First-principles data

In the lab, PbTiO3 (P4mm) shows a formation enthalpy of -1194 kJ/mol (298 K, Kubaschewski's thermochemical tables). Calculations on cubic PbTiO3 (Pm-3m) (started as Pmmm) with DFT (PBEsol) yield a formation energy of -2.38 eV/atom. Calculations on TmSmFe₄Co₁₃ (R3m) with DFT (PBE) yield a formation energy of -0.09 eV/atom. With vdW-DF-C09, we obtain for Zn2SeTe (P3m1) a formation energy of -0.40 eV/atom. Calculations on Ba₄CaZr₅O₁₅ (Cmmm) with r2SCAN meta-GGA yield a formation energy of -3.56 eV/atom. With r2SCAN meta-GGA, we obtain for MoWGe2 (P21) a formation energy of 0.04 eV/atom. Calculations on WFe₂B₄ (Immm) with DFT (PBE) (remark: doubtful: it includes the strain energy of another functional's geometry) yield a formation energy of -0.33 eV/atom. Calculations on Nb₂Zr₂TiN₅ (R3̄m) with WC yield a formation energy of -1.87 eV/atom. With r2SCAN meta-GGA, we obtain for Mg3HgSTe3 (P3m1) (remark: doubtful: it includes the strain energy of another functional's geometry) a formation energy of -0.94 eV/atom. With DFT-LDA, we obtain for HfVSe4 (P2/m) (remark: doubtful: it includes the strain energy of another functional's geometry) a formation energy of -0.96 eV/atom. With PET-OMat-S (machine-learned potential), we obtain for LaRu₂Si₂ (I4/mmm) a formation energy of -0.87 eV/atom. With DFT (PBE), we obtain for Pd₂BiSb (P6̄m2) a formation energy of -0.35 eV/atom. When SiO2 (amorphous, vitreous) is measured, the formation enthalpy is -903.49 kJ/mol, or -3.1213 eV/atom (298 K). With PW91, we obtain for silicon dioxide (P6₂22) (remark: doubtful: it includes the strain energy of another functional's geometry) a formation energy of -2.73 eV/atom. Calculations on HfZr₃S₈ (P4̄m2) with r2SCAN meta-GGA (remark: doubtful: it includes the strain energy of another functional's geometry) yield a formation energy of -1.56 eV/atom. Calculations on V₄TaC₅ (I4/mmm) with MS2 (remark: doubtful: it includes the strain energy of another functional's geometry) yield a formation energy of -0.44 eV/atom. With DFT (PBE), we obtain for GeBiSbSe4 (I-4m2) a formation energy of -0.19 eV/atom. Calculations on Hf6TaC7 (C2/m) with PET-OMat-S (machine-learned potential) yield a formation energy of -0.98 eV/atom. With DFT (PBE), we obtain for Sn₂TaGeO₈ (Pmm2) (remark: doubtful: it includes the strain energy of another functional's geometry) a formation energy of -1.64 eV/atom. In the lab, GeTe (R3m) shows a formation enthalpy of -7.8 kcal/mol (298 K). With optB88-vdW, we obtain for germanium monotelluride (P6₃/mmc) a formation energy of -0.07 eV/atom. With PET-OMAD-S (machine-learned potential), we obtain for Li₃PbGaTe₄ (P4̄3m) a formation energy of -0.47 eV/atom. Calculations on Au3AsSe3 (R3c) with r2SCAN meta-GGA yield a formation energy of -0.09 eV/atom. With DFT (PBE), we obtain for TiPtSi (Pnma) (remark: doubtful: it includes the strain energy of another functional's geometry) a formation energy of -0.98 eV/atom. Calculations on HfZr2NbO8 (Pmm2) with r2SCAN meta-GGA (remark: doubtful: it includes the strain energy of another functional's geometry) yield a formation energy of -3.42 eV/atom. Calculations on NbMoS3Se (P3m1) with PBE+D3(BJ) yield a formation energy of -1.00 eV/atom. With DFT (PBE), we obtain for CdMgTe2 (P3m1) a formation energy of -0.66 eV/atom.